tetragonal Nb5RuSi2 (space group P-4m2) by HSE06 hybrid DFT -> calculated band gap 0.00 eV
hexagonal Hf6FeSe2 (space group P-62m) by HSE06 hybrid DFT -> calculated band gap 0.00 eV
tetragonal MnCo3Al2Ga2 (space group P4mm), periodic 2/2 multilayer by DFT-LDA -> calculated band gap 0.00 eV
CaMgSbI, ultrathin sheet, two monolayers in the same orientation, iodine above calcium by HSEsol -> calculated band gap 2.06 eV
monoclinic ThSnS3 (space group P2_1/m) by DD-r²SCANH -> calculated band gap 1.72 eV
SnAt2, ultrathin sheet, parallel-stacked bilayer, At on top of At by HSE06 hybrid DFT -> calculated band gap 1.92 eV
wolframite-type InVO4 (space group P2/c) by DFT (PBEsol) -> calculated band gap 1.64 eV
trigonal SrInSnH (space group P3m1) by HSE06 hybrid DFT -> calculated band gap 0.85 eV
Cs2KCu3AsP (space group R3m) by HSE06 hybrid DFT -> calculated band gap 2.07 eV
AgInTe2 (space group Pmn21) by optB88-vdW -> calculated band gap 0.00 eV; vs measured: AgInTe2 (I-42d): band gap 1.03 eV
Rh2PtAl4 (space group R-3m) by HSE06 hybrid DFT -> calculated band gap 0.00 eV
rhombohedral CsScTe2 (space group R-3m) by HSE12s -> calculated band gap 1.63 eV
rhombohedral CdZn5Se6 (space group R3) by HSE06 hybrid DFT -> calculated band gap 2.24 eV; vs measured: CdZn5Se6 (alloy, F-43m): band gap 2.43 eV (295 K, free-exciton photoluminescence)
Tl2K2SeS (space group Pmc21), 1 + 1 superlattice by HSE06 hybrid DFT -> calculated band gap 1.82 eV
ScCo2Ga2 (space group I4/mmm) by r2SCAN meta-GGA -> calculated band gap 0.00 eV
trigonal SrCaAg2As2 (space group P-3m1) by TASK -> calculated band gap 0.65 eV
hexagonal CsZnP (space group P6_3/mmc) by r²SCANh -> calculated band gap 1.14 eV
tetragonal Pt6AgAu (space group P4/mmm), periodic 3/3 multilayer by TM -> calculated band gap 0.00 eV
4H-SiC (space group P6_3mc) by HSEsol -> calculated band gap 3.10 eV; vs measured: band gap 3.2 eV (4H, scanning tunnelling spectroscopy)
AuInGeS4 (space group I-4) by MS0 -> calculated band gap 1.43 eV
triclinic Sn2SeS (space group P-1), periodic 4/4 multilayer by evGW0@r²SCAN -> calculated band gap 0.65 eV
Hf4IrNi2Zn (space group R-3m) by r2SCAN meta-GGA -> calculated band gap 0.00 eV
monoclinic PbSeS (space group P2/m), periodic 1/1 multilayer by r²SCANh -> calculated band gap 0.97 eV
β-Cu3Ti by HSE06 hybrid DFT -> calculated band gap 0.00 eV